Calculated properties

With SevenNet-0 (machine-learned potential), we obtain for ordered Sn0.75Si0.25O2 [C2] a K0 of 7 GPa. Calculations on ordered Si0.5Ge0.5 [P1] with LDA yield a computed largest energy gap near the Fermi level of 0.453 eV and a computed gap between the highest occupied and lowest unoccupied levels of 0.453 eV. As measured, Si0.5Ge0.5 (alloy, amorphous) has an optical gap of 1.45 eV (film, hydrogenated a-Si,Ge:H, about 50 at.% Ge, glow discharge, Tauc plot). Calculations on CrAlO2Cl2 [Pmm2] with PBE0 yield a computed largest energy gap near the Fermi level of 4.494 eV, a computed gap between the highest occupied and lowest unoccupied levels of 4.494 eV and a maximum atom-resolved spin moment of 2.896 μ_B. Calculations on Ga6As5N [P31m] with LDA (remark: doubtful: it includes the strain energy of another functional's geometry) yield an energy of mixing ΔE_mix (reference states: GaN and GaAs, both in space group P63mc) of 81.22 meV atom⁻¹. Calculations on TiO2 [P3_121] with PET-OMAD-S (machine-learned potential) yield a V/N of 19.6 Å³ per atom. Measurements on TiO2 (P42/mnm) find a volume of 10.38 Å³/atom (diffraction). Calculations on ordered Mg0.5Cd0.25Zn0.25O [P3m1] with LDA yield a lowest q = 0 optical phonon frequency ν_opt (minus sign if imaginary) of 54.04 cm⁻¹. Calculations on beta-SiC(110) (15.4-Å-thick slab passivated with hydrogen) with HSE06 yield a computed minimum direct band gap of 2.628 eV. Experimentally, bulk SiC (cubic, F-43m) has a smallest direct gap of 6.0 eV (300 K). With vdW-DF-C09, we obtain for ordered PbS0.8Se0.2(100) [I4/mmm] (6.3 Å thick) a work function of 4.30 eV.